With PET-OMat-S (machine-learned potential), we obtain for tetragonal ordered AlP0.8As0.2 in I-4, tetragonal an elastic modulus C44 of 58.43 GPa, a Hill-averaged Poisson ratio of 0.260, an empirically estimated Vickers hardness of 6.874 GPa, a longitudinal acoustic velocity (polycrystalline average) of 7.358 km/s, a shear sound speed (polycrystalline) of 4.190 km/s and a Debye temperature from elastic constants of 499.6 K. Calculations on Zn2CdHgS3Se in Pm (-1.2% biaxial strain in the (001) plane) with r2SCAN meta-GGA yield a lowest zone-center optical phonon frequency (negative if imaginary) of 23.59 cm^-1. Calculations on BaSnF6 in R-3 with M06-2X yield a calculated energy band gap of 11.69 eV. With r2SCAN+SOC, we obtain for monoclinic La6Tl4AlGa in C2/m, monoclinic an E_f of -0.55 eV/atom. Calculations on orthorhombic Zr2TaRu6In3 in Cmmm, orthorhombic with DFT (PBEsol) yield a N(E) within ~0.4 eV of EF of 0.544 states/eV per atom, a polycrystalline shear modulus in the Voigt-Reuss-Hill approximation of 92.05 GPa, a polycrystalline Young's modulus (Hill) of 239.9 GPa, a highest Γ-point phonon frequency of the simulation cell of 236.3 cm^-1, a formation energy referenced to the P4/mmm phases of TaRu2In and ZrRu2In of -13.71 meV/atom and a Hill-averaged Poisson ratio of 0.303. Calculations on tetragonal Ca2AsCl in P4/mmm, tetragonal with r2SCAN0 yield an atomic volume of 25.6 Å3/atom. Calculations on trigonal TiCr2SiC4 in P3m1, trigonal with r2SCAN meta-GGA yield an atomic volume of 10.9 Å3/atom. With PET-OMat-S+D3(BJ) (machine-learned potential), we obtain for orthorhombic BaSr3SbBr5 in Imm2, orthorhombic an atomic volume of 36.8 Å3/atom. With r2SCAN+D3(BJ), we obtain for N in P42/mnm (at 3 GPa) (remark: without LO-TO splitting) a highest phonon wavenumber at q = 0 (without LO–TO splitting) of 2422 cm^-1. As measured, N2 (Pa-3) at ambient pressure has a highest zone-centre phonon of 2328 cm⁻¹ (Raman). With DFT-LDA, we obtain for tetragonal SrTi2Pt2 in I4/mmm, tetragonal an atomic volume of 19.9 Å3/atom. With r2SCAN meta-GGA, we obtain for monoclinic Ag2Zn2TeO6 in C2/m, monoclinic a bulk modulus K of 77 GPa. With PET-MAD-S 1.6 (machine-learned potential), we obtain for wurtzite GaP an atomic volume of 20.2 Å3/atom. When GaP (F-43m) is measured, the volume is 20.24 Å³/atom (diffraction).